Q: What does r²SCAN+rVV10 give for Ag₁₃Ga₂ in P1̄?
A: The atomic volume is 16.8 Å³/atom.

Task: estimate the HSE06 result for Hg₂BeTe₃ in Cmc2₁.
Answer: calculated minimum direct band gap 1.22 eV and calculated fundamental gap including spin–orbit effects 0.93 eV

Task: estimate the r²SCAN result for the (101̄0) face of Zr₆MnBi₂ in P6̄2m.
Answer: electron work function 3.76 eV

Task: estimate the r²SCAN result for Ba₂₄Zr₅VO₃₆ in P1̄.
Answer: calculated band gap 1.00 eV

Q: What does r²SCAN give for PaZrCo in P4/mbm?
A: The atomic volume is 18.9 Å³/atom.

Q: What does r²SCAN+rVV10 give for cobalt(II) thiocyanate in C2/m (remark: the magnetic order is undecided)?
A: The largest local moment is 0.83 μB, the μ_0M_s is 0.00 T and the energy of the lowest non-ferromagnetic order relative to the ferromagnetic state is 0.0 meV per magnetic atom.
In experiments on it, the ordered moment is 3.02 μB (for Co, at 1.5 K, by neutron diffraction, on a powder).

Task: estimate the HSE06+D3 result for BiAlS₃ in Ama2.
Answer: magnetic moment 0.00 μ_B/atom

Task: estimate the r²SCAN result for the (130) face of Ti₄AlN₂ in Cmcm.
Answer: electron work function 3.82 eV

Q: What does r²SCAN+rVV10 give for BaIn₂Te₄ in Cccm?
A: The G-modulus is 14 GPa and the E is 36 GPa.

Task: estimate the r²SCAN result for Y₂Ni₃Si₅ in Ibam.
Answer: bulk elastic modulus 143 GPa

Task: estimate the r²SCAN result for Te at an interstitial site in YSi₃ in I4/mmm.
Answer: relaxation volume of one Te interstitial 44.8 Å3 and change in total magnetic moment of the cell on adding one Te atom 0.00 μB

Task: estimate the r²SCAN result for the (110) surface of Co2FeO4 in Imma (remark: may be polar).
Answer: γ_surf 1.34 J/m^2

Task: estimate the r²SCAN result for Na at an interstitial site in wurtzite-derived beryllium silicon nitride.
Answer: binding energy of an extra sodium atom to the host lattice -8.02 eV, insertion voltage for a single Na atom -8.02 V, relaxation volume of one Na interstitial 16.2 Å3 and change in total magnetic moment of the cell on adding one Na atom 1 μB

Q: What does the study of doping limits (r²SCAN, against HSE06's band edges) give for LaLuO3 in Pnma?
A: The n-type doping limit (E_CBM − EF) is 1.07 eV, the E_pin(p-type) − E_VBM is 0.68 eV and the min(n-type doping limit below CBM, p-type doping limit above VBM) is 0.68 eV.

Q: What does r²SCAN+rVV10 give for ZnAlSbTe in Pmm2?
A: The bulk elastic modulus is 53 GPa.

Task: estimate the r²SCAN result for PdAsTe in P213.
Answer: surface energy of the most stable facet and termination 0.42 J/m^2